Simulation summary

Q: What does HSE06+D3(BJ) give for HfZrSe2Te2 in C2/m?
A: The volume is 26.2 Å³ per atom.

Task: estimate the r²SCAN result for cesium monouranate (Cs2UO4) in Cmmm, #65 (uniaxially strained by +3% along [100]).
Answer: volume 27.3 Å³ per atom

Task: estimate the PBEsol result for La4SbTe3 in Cmmm, #65.
Answer: volume 32.9 Å³ per atom

Task: estimate the r2SCAN+SOC result for magnesium tantalate (MgTa2O6) in P42/mnm, #136.
Answer: volume 11.4 Å³ per atom
Experimentally, it has a volume of 11.38 Å³/atom (diffraction).

Q: What does PBEsol give for YCr2Ge2 in I4/mmm, #139 (at a pressure of 7.5 GPa)?
A: The volume is 15.7 Å³ per atom.

Q: What does r²SCAN give for Ba2Ru4As3P in Amm2, #38?
A: The volume is 21.1 Å³ per atom.

Task: estimate the r²SCAN result for NbNO5 in P4/nmm, #129.
Answer: volume 10.7 Å³ per atom

Q: What does SevenNet-l3i5 (machine-learned potential) give for anatase-type stannic oxide?
A: The volume is 14.2 Å³ per atom.
Measurements on SnO2 (P42/mnm) find a volume of 11.92 Å³/atom (diffraction).

Q: What does HSE06 give for La2PdNiBi2 in P-6m2, #187?
A: The volume is 25.7 Å³ per atom.

Task: estimate the HSE06 result for LiBa4Bi3O12 in Im-3m, #229 (uniaxially strained by +1% along [111]).
Answer: volume 15.3 Å³ per atom

Task: estimate the HSE06 result for Pb2STe in Fddd, #70 (ordered I-4m2 structure).
Answer: volume 30.8 Å³ per atom

Task: estimate the MACE-MPA-0 (machine-learned potential) result for Ni4SiGe3 in Pm, #6 ((010) plane strained biaxially by -1.5%).
Answer: volume 13.2 Å³ per atom

Task: estimate the MACE-MPA-0+D3(BJ) (machine-learned potential) result for Li2HfBr6 in P-31m, #162.
Answer: volume 26.3 Å³ per atom

Q: What does r2SCAN+D3(BJ) give for Pd3SeS5 in R3, #146 ((0001) plane strained biaxially by +1%)?
A: The volume is 17.8 Å³ per atom.

Q: What does r2SCAN+D3(BJ) give for C16H24Cl2N2O4 in P-1, #2 ((001) plane strained biaxially by +2%)?
A: The volume is 8.6 Å³ per atom.
When unstrained C16H24Cl2N2O4 (P-1) is measured, the volume is 8.71 Å³/atom (100 K, diffraction).

Task: estimate the HSE06 result for HfPt2Ni in I4/mmm, #139.
Answer: volume 15.1 Å³ per atom